First-principles data

[HSE] Rb2TiF6 (space group P-3m1): calculated bandgap = 7.21 eV
[r²SCAN] NaLaTe2 (space group P-3m1): calculated bandgap = 1.82 eV
[r²SCAN] K2BeTe2 (space group Ibam): calculated Eg (direct) = 3.03 eV
[r²SCAN] NaAlSiO4 (space group Pnma): volume per atom = 8.8 Å³/atom [observed: NaAlSiO4 (P32): volume 13.44 Å³/atom (300 K, diffraction)]
[r²SCAN] NaRa3Os2O9 (space group P-3m1): maximum on-site magnetic moment = 0.88 μB, Js = 0.00 T, magnitude of the spin polarisation P at the Fermi energy = 0.0 %, ferromagnetic stabilization energy relative to the lowest competing magnetic order = -218.9 meV per magnetic atom
[GGA-PBE] Gd6Mg2Zn (space group P-62m): net magnetic moment μ = 0.00 Bohr magnetons per atom
[r2SCAN+rVV10] VBrCl (space group Pc): maximum on-site magnetic moment = 2.48 μB, Js = 0.00 T, ferromagnetic stabilization energy relative to the lowest competing magnetic order = -121 meV per magnetic atom
[PBEsol+DMFT at 600 K, paramagnetic] TiIBr2 (space group Cmcm), double counting: following, kelvin: 600: PM-state E_gap (DMFT) = 0.3 eV, maximum single-axis long-lived local moment of the paramagnetic phase from DMFT = 1.0 μB, highest DMFT-calculated instantaneous local moment along the quantization axis = 1.47 μB
[r2SCAN+U] Mn2SnO4 (space group Fd-3m): maximum on-site magnetic moment = 4.23 μB, Js = 0.00 T, ferromagnetic stabilization energy relative to the lowest competing magnetic order = -33.3 meV per magnetic atom [observed: saturation moment per atom 0.0529 μB (inverse spinel, low temperature, canted spins)]
[rev-vdW-DF2] RhSeI (space group P63mc): net magnetic moment μ = 0.00 Bohr magnetons per atom
[r2SCAN+U] CdNiF5 (space group P-1): volumetric mass density = 4.97 g cm⁻³, signed distance to the hull of all other phases (positive above) = 7 meV atom⁻¹
[r²SCAN] SrCuSi2O6 (space group P-1): calculated bandgap = 2.02 eV